Cr$_{2}$Fe$_{4}$O$_{9}$ in Cm
functional: r2SCAN+U
E$_{f}$: -1.87 eV atom⁻¹

LuSbO$_{4}$ in P2/c
functional: r2SCANh
E$_{f}$: -2.59 eV atom⁻¹

NbS$_{4}$ in Ibam
functional: HSEsol
calculated smallest direct gap: 1.72 eV
volumetric mass density: 3.01 g/cm3
energy relative to competing phases: -15 meV per atom
expt.: NbS4 (amorphous): density = 3.38 g/cm³ (mechanochemically prepared powder, gas pycnometry)

CuAg$_{2}$F$_{6}$ in P2$_{1}$/c
functional: r2SCAN
V/N: 13.5 A^3/atom

Ag$_{2}$S in Cmcm
functional: HSEsol
V/N: 20.4 A^3/atom
expt.: Ag2S (P21/c): volume = 18.93 Å³/atom (diffraction)

Ba4Mo13O14N7 in P4/mmm
functional: a learned potential, quasi-harmonic to first order, on a structure that the potential relaxed and DFT didn't
linear thermal expansion coefficient α$_{c}$ at 300 K calculated with a machine learning interatomic potential: 7.0 ppm/°C

V$_{3}$O$_{2}$ in P2$_{1}$/m
functional: r2SCAN
largest atomic magnetic moment: 1.99 Bohr magnetons
magnetisation μ$_{0M}$: 0.00 T
abs(P(E$_{F}$)): 0.0 %
energy gain of the FM state over the most stable alternative spin configuration: -210 meV per magnetic atom

CsKAgSb in Pnma
functional: r2SCAN+rVV10
calculated energy band gap: 1.14 eV

PtNa$_{2}$Br$_{6}$ in Fm$\bar{3}$m
functional: r2SCAN+rVV10
V/N: 28.6 A^3/atom

BeSiO$_{3}$ in Cc
functional: r2SCAN
volumetric mass density: 2.68 g/cm3
energy relative to competing phases: 92 meV per atom
E$_{coh}$: 6.32 eV atom⁻¹

YbAs in Fm-3m
functional: r2SCAN
V/N: 24.1 A^3/atom
expt.: volume = 23.12 Å³/atom (diffraction)

AgAuCl4 in P21/c
functional: HSE06
calculated energy band gap: 1.51 eV

MnBe5 in F-43m
functional: r2SCAN
volumetric mass density: 3.14 g/cm3
energy relative to competing phases: 63 meV per atom
E$_{coh}$: 3.77 eV atom⁻¹
N(E$_{F}$): 0.18 per eV per atom

Ni$_{4}$MgLiGe$_{2}$ in P4/mmm
functional: r2SCAN
calculated energy band gap: 0.00 eV

Cu$_{6}$BaAs$_{2}$ in P4/mmm
functional: r2SCAN+rVV10
V/N: 16.6 A^3/atom

PdICl in Pca21
functional: r2SCAN+rVV10
calculated smallest direct gap: 0.81 eV

Rb3Ni2F8 in Pmma
functional: r2SCAN+U
volumetric mass density: 4.20 g/cm3
energy relative to competing phases: 19 meV per atom

Tl$_{2}$Rh in I4/mcm
functional: r2SCAN
magnetization M: 0.00 μ_B/atom

TaMnSr$_{2}$O$_{6}$ in I4/m
functional: r2SCAN+U+rVV10
largest atomic magnetic moment: 3.30 Bohr magnetons
magnetisation μ$_{0M}$: 0.00 T
energy gain of the FM state over the most stable alternative spin configuration: -6 meV per magnetic atom

UNI in P4/nmm
functional: r2SCAN+rVV10
volumetric mass density: 8.74 g/cm3
energy relative to competing phases: -147 meV per atom
E$_{coh}$: 5.72 eV atom⁻¹

ZrPd3Cd2 in P-3m1, (0001) surface, another cut
functional: r2SCAN
γ$_{surf}$: 1.10 J/m²

Tc$_{2}$KRbCl$_{6}$ in Fm$\bar{3}$m
functional: r2SCAN
V/N: 29.4 A^3/atom

K2Al2Sb2O7 in P-3m1
functional: r2SCAN+rVV10
V/N: 16.8 A^3/atom
expt.: volume = 17.00 Å³/atom (293 K, diffraction)

Be$_{4}$Rh$_{5}$Ge in P4/nmm
functional: r2SCAN
volumetric mass density: 9.23 g/cm3
energy relative to competing phases: 2 meV per atom
E$_{coh}$: 5.30 eV atom⁻¹
N(E$_{F}$): 0.25 per eV per atom

TaNa$_{3}$Se$_{2}$S$_{2}$ in Fmm2
functional: r2SCAN+rVV10
E$_{f}$: -1.23 eV atom⁻¹

MnSiN$_{2}$ in Pna2$_{1}$
functional: r2SCAN
maximal altermagnetic spin-splitting energy: 0.15 eV
avg. altermagnetic splitting ΔE$_{avg}$: 0.024 eV
stabilization energy of the best altermagnetic state over the best non-altermagnetic state: 34.3 meV per magnetic atom

AlNi$_{2}$Li in Fm$\bar{3}$m
functional: PBE
volumetric mass density: 5.46 g/cm3
energy relative to competing phases: -5 meV per atom
E$_{coh}$: 4.03 eV atom⁻¹
N(E$_{F}$): 0.68 per eV per atom

RuLuO$_{3}$ in Pnma
functional: r2SCAN
magnetization M: 0.00 μ_B/atom

SbCl$_{5}$·H$_{2}$O in P1
functional: optB86b-vdW
V/N: 22.2 A^3/atom

Al$_{6}$Ru in Cmcm
functional: PBE
E$_{f}$: -0.32 eV atom⁻¹

BiCs$_{3}$O$_{4}$ in I$\bar{4}$2m
functional: r2SCAN+rVV10
first-step weight loss due to O$_{2}$ release: 2.4 %

TiCrLiO$_{4}$ in Imma
functional: r2SCAN
V/N: 10.2 A^3/atom